DFT results

Ti2NbTa2C5 in R3m (at 3 GPa) was studied in PET-OMat-S (machine-learned potential), where its volume equals 10.8 Å³ per atom.
When AlSb (F-43m) at ambient pressure is measured, the volume is 28.86 Å³/atom (diffraction). Within DFT-PBE, hexagonal aluminum antimonide (AlSb) in P63/mmc, #194 (0.5 GPa) is found to have a volume of 23.6 Å³ per atom.
In the lab, CuAlO2 (R-3m) at ambient pressure shows a volume of 10.04 Å³/atom (diffraction). Within PET-MAD-S 1.6 (machine-learned potential), rhombohedral cuprous aluminate (CuAlO2) in R3m, #160 (1.5 GPa) is found to have a volume of 10.8 Å³ per atom.
rhombohedral CuLi in R-3m, #166 was studied in DFT-PBE, where its volume equals 12.9 Å³ per atom.
Within DFT-r2SCAN, trigonal Ga2PAs in P3m1, #156 is found to have a volume of 21.7 Å³ per atom.
AuAg2CuIn12 in Pmm2 (at 1 GPa) was studied in DFT-r2SCAN, where its volume equals 24.0 Å³ per atom.
Experimentally, HfSiO4 (I41/amd) at ambient pressure has a volume of 10.73 Å³/atom (diffraction). Within DFT-PBEsol, trigonal hafnium silicate (HfSiO4) in P-3m1, #164 (1 GPa) is found to have a volume of 22.1 Å³ per atom.
tetragonal Fe3Pt3CoMn in P-4m2, #115 was studied in PET-OMat-S (machine-learned potential), where its volume equals 13.6 Å³ per atom.
trigonal Bi2Au3PS6 in P-3m1, #164 was studied in SevenNet-l3i5 (machine-learned potential), where its volume equals 20.5 Å³ per atom.
Within MACE-MPA-0 (machine-learned potential), cubic SiSn in Pm-3m, #221 is found to have a volume of 21.4 Å³ per atom.
In the lab, ZrSi (Cmcm) shows a volume of 17.49 Å³/atom (diffraction). Within DFT (LDA), orthorhombic zirconium monosilicide (ZrSi) in Cmmm, #65 is found to have a volume of 17.0 Å³ per atom.
Within SevenNet-0 (machine-learned potential), TaNbMoP3 in R3 (-1.6% biaxial strain in the (10-10) plane) is found to have a volume of 15.4 Å³ per atom.
MgZnO2 in P3m1 (+1.5% biaxial strain in the (0001) plane) was studied in PBE+D3, where its volume equals 12.2 Å³ per atom.
cubic PbGe in F-43m, #216 was studied in MACE-MPA-0 (machine-learned potential), where its volume equals 32.1 Å³ per atom.
When MnCO3 (R-3c) is measured, the volume is 10.32 Å³/atom (diffraction). Within DFT-PBEsol, rhodochrosite (MnCO3) in R-3c is found to have a volume of 9.9 Å³ per atom.
In the lab, Cs2AgInCl6 (Fm-3m) shows a volume of 28.68 Å³/atom (213 K, diffraction). cesium silver indium chloride double perovskite in Fm-3m, #225 was studied in DFT-PBE, where its volume equals 30.2 Å³ per atom.